DFT results

stannite-type Cu2ZnGeTe4, -4.5% uniaxial strain along [110], other dimensions held
functional: DFT-r2SCAN
remark: without LO-TO splitting
highest zone-center phonon frequency: 236 cm⁻¹

AgSnF6 (space group P-1), +3% biaxial strain in the (001) plane
functional: DFT-PBEsol
remark: without LO-TO splitting
highest zone-center phonon frequency: 579 cm⁻¹

SrCa3Ge4 (space group Cm), -1% uniaxial strain along [100]
functional: DFT-r2SCAN
remark: without LO-TO splitting
highest zone-center phonon frequency: 212 cm⁻¹

MgTa2O6 (space group C2/m)
functional: DFT-HSE06
remark: without LO-TO splitting
highest zone-center phonon frequency: 889 cm⁻¹

Sb3InSe2S2Te2 (space group Cm)
functional: r2SCAN+D3(BJ)
remark: without LO-TO splitting
highest zone-center phonon frequency: 258 cm⁻¹

Zr2Al (space group I4/mcm), on the lattice of Zr2Si
functional: DFT-r2SCAN
remark: without LO-TO splitting
highest zone-center phonon frequency: 405 cm⁻¹

4H-germanium (space group P63/mmc)
functional: DFT-HSE06
remark: without LO-TO splitting
highest zone-center phonon frequency: 302 cm⁻¹
experimental value: Ge (Fd-3m): highest zone-centre phonon 300 cm⁻¹ (at room temperature, by Raman spectroscopy, on intrinsic Ge)

Ca5VO6 (space group C2/m), +2% uniaxial strain along [010], other dimensions held
functional: MACE-MPA-0 (machine-learned potential)
remark: not the ground state; without LO-TO splitting
highest zone-center phonon frequency: 425 cm⁻¹

Ir3Cu (space group P4/mmm)
functional: SevenNet-0 (machine-learned potential)
remark: without LO-TO splitting
highest zone-center phonon frequency: 174 cm⁻¹

MgSc2SnN4 (space group I-42m)
functional: DFT-PBEsol
remark: without LO-TO splitting
highest zone-center phonon frequency: 628 cm⁻¹

Mo4ZrN4 (space group I4/m)
functional: SevenNet-l3i5 (machine-learned potential)
remark: without LO-TO splitting
highest zone-center phonon frequency: 608 cm⁻¹

ditungsten nitride (space group P63/mmc), +0.8% biaxial strain in the (0001) plane
functional: DFT-HSE06
remark: without LO-TO splitting
highest zone-center phonon frequency: 594 cm⁻¹

CdZn3Se3Te (space group Cm), -1.5% uniaxial strain along [001]
functional: DFT-r2SCAN
remark: without LO-TO splitting
highest zone-center phonon frequency: 202 cm⁻¹

AlVGe (space group P4/nmm)
functional: DFT-PBEsol
remark: without LO-TO splitting
highest zone-center phonon frequency: 347 cm⁻¹

Pt3SeS3Te2 (space group P3m1), -2.4% biaxial strain in the (0001) plane
functional: rVV10
remark: without LO-TO splitting
highest zone-center phonon frequency: 297 cm⁻¹

V5Pd (space group Cmmm), -0.75% uniaxial strain along [001]
functional: MEAM (force field)
remark: doubtful: it relaxed to a cell whose proportions differ from the given one's by over 8%; without LO-TO splitting
highest zone-center phonon frequency: 288 cm⁻¹

tetrapalladium sulfide (space group P-421c), +2.4% uniaxial strain along [100]
functional: DFT-PBEsol
remark: without LO-TO splitting
highest zone-center phonon frequency: 320 cm⁻¹

InFeB2O6 (space group R-3), -2% uniaxial strain along [11-20]
functional: MACE-MPA-0 (machine-learned potential)
remark: not the ground state; without LO-TO splitting
highest zone-center phonon frequency: 1155 cm⁻¹

CuAlSn2O6 (space group R3)
functional: DFT-r2SCAN
remark: without LO-TO splitting
highest zone-center phonon frequency: 674 cm⁻¹

Ca2LaTaO6 (space group R-3)
functional: DFT-PBEsol
remark: without LO-TO splitting
highest zone-center phonon frequency: 752 cm⁻¹

magnesium hexafluorosilicate (space group R-3)
functional: DFT-HSE06
remark: without LO-TO splitting
highest zone-center phonon frequency: 742 cm⁻¹

KRbAuBr3I (space group Pm)
functional: DFT-HSE06
remark: without LO-TO splitting
highest zone-center phonon frequency: 179 cm⁻¹

CaCuTeF (space group P4/nmm), -0.75% biaxial strain in the (001) plane
functional: DFT-HSE06
remark: without LO-TO splitting
highest zone-center phonon frequency: 288 cm⁻¹

GdAuZn2Ga (space group I-4m2)
functional: DFT-HSE06
remark: without LO-TO splitting
highest zone-center phonon frequency: 234 cm⁻¹